{"compound": "ordered Cd0.2Zn0.8S", "space_group": "R3m", "system": "(0001) biaxial strain, ε = -1.2%", "method": "PBEsol", "calculated band gap [eV]": 1.51, "observed": "Cd0.2Zn0.8S (alloy, F-43m): band gap = 3.25 eV (film, 190 nm, optical absorption)"}
{"compound": "ordered CaCl1.5Br0.5", "space_group": "P3m1", "method": "PBE+D3(BJ)", "remark": "without LO-TO splitting", "top optical phonon [cm⁻¹]": 281}
{"compound": "ScN", "space_group": "P63/mmc", "system": "(0001) biaxial strain, ε = +1.5%", "method": "PET-OMat-S (machine-learned potential)", "energy relative to the unstrained cell [meV/atom]": 5.911, "mean in-plane stress, positive in tension [GPa]": 4.542}
{"compound": "AlN", "space_group": "F-43m", "method": "PBE", "shear modulus (Hill average) [GPa]": 121.2, "Young's modulus (Hill average) [GPa]": 300.8, "elastic constant C11 [GPa]": 282.3, "elastic constant C12 [GPa]": 148.7, "elastic constant C44 [GPa]": 180.6, "observed": "AlN (P63mc): shear modulus = 130 GPa; AlN (hexagonal, P63mc): Young's modulus = 350 GPa (ceramic, approximate)"}
{"compound": "TiNi5", "space_group": "F-43m", "method": "EAM (force field)", "remark": "without LO-TO splitting", "top optical phonon [cm⁻¹]": 442}
{"compound": "Pb4SnS3Se2", "space_group": "I4mm", "method": "PET-OMat-S (machine-learned potential)", "energy of formation [eV per atom]": -0.53}
{"compound": "InGa4P3As2", "space_group": "R3m", "system": "(10-10) biaxial strain, ε = +1%", "method": "PBE", "calculated band gap [eV]": 0.76}
{"compound": "Ag2CoPb", "space_group": "Fm-3m", "method": "WC", "remark": "not the ground state; doubtful: it includes the strain energy of another functional's geometry", "energy of formation [eV per atom]": 0.52}
{"compound": "wurtzite InAs", "space_group": "P63mc", "method": "PBE", "elastic constant C44 [GPa]": 20.24}
{"compound": "In2O3", "space_group": "Pbcn", "method": "SevenNet-0 (machine-learned potential)", "volume [Å³ per atom]": 12.9, "observed": "In2O3 (R-3c): volume = 12.61 Å³/atom (diffraction)"}
{"compound": "K3IBr2", "space_group": "P-3m1", "method": "PBE", "calculated band gap [eV]": 3.69}
{"compound": "WMoS2Se2", "space_group": "P-6m2", "system": "+3% biaxial strain in the (0001) plane", "method": "PET-OMat-S+D3(BJ) (machine-learned potential)", "energy relative to the unstrained cell [meV/atom]": 24.60, "mean in-plane stress, positive in tension [GPa]": 6.793}
{"compound": "In3Ga3N4As2", "space_group": "Cm", "system": "(001) biaxial strain, ε = +2%", "method": "PBEsol", "remark": "doubtful", "energy relative to the unstrained cell [meV/atom]": 5.368}
{"compound": "CdHgBr2I2", "space_group": "P-4m2", "system": "(001) biaxial strain, ε = -3%", "method": "PBE+D3(BJ)", "remark": "without LO-TO splitting", "top optical phonon [cm⁻¹]": 177}
{"compound": "CsKAu2", "space_group": "P4/mmm", "method": "PET-OMat-S (machine-learned potential)", "remark": "without LO-TO splitting", "top optical phonon [cm⁻¹]": 116}
{"compound": "Li2ZnGe", "space_group": "F-43m", "method": "AM05", "remark": "doubtful", "density of states within about 0.2 eV of the Fermi level [states/eV per atom]": 0.030}
{"compound": "Hf2ZrGeO8", "space_group": "Amm2", "method": "PBEsol", "calculated smallest direct gap [eV]": 2.666}
{"compound": "CaPt3O6", "space_group": "Cmmm", "method": "vdW-DF", "energy of formation [eV per atom]": -1.25}
{"compound": "HfZrO4", "space_group": "P-4m2", "system": "-1.5% biaxial strain in the (100) plane", "method": "MACE-MPA-0 (machine-learned potential)", "energy relative to the unstrained cell [meV/atom]": 4.050, "mean in-plane stress, positive in tension [GPa]": -3.852}
{"compound": "BaNi2PAs", "space_group": "P4mm", "system": "spins alternating (100) planes", "method": "rVV10", "remark": "doubtful: it includes the strain energy of another functional's geometry", "energy relative to the ferromagnetic start [meV per Ni atom]": 6.80}
{"compound": "B33 CuZr", "method": "MS2", "remark": "doubtful: it includes the strain energy of another functional's geometry", "energy relative to the CsCl type structure [meV/atom]": -27.90}
{"compound": "K2TaNbO6", "space_group": "P4mm", "method": "HSE03", "calculated band gap [eV]": 2.65, "observed": "KTa0.5Nb0.5O3 (alloy): band gap = 3.6 eV"}
{"compound": "Cs2Sn4Cl5Br5", "space_group": "Cm", "method": "HSE06@PBE", "calculated band gap [eV]": 3.80}
{"compound": "BiFe2SbO6", "space_group": "Cm", "system": "(100) biaxial strain, ε = -2%", "method": "PW91", "remark": "doubtful", "density of states within about 0.2 eV of the Fermi level [states/eV per atom]": 0.182, "spin polarisation near the Fermi level [%]": -19.41}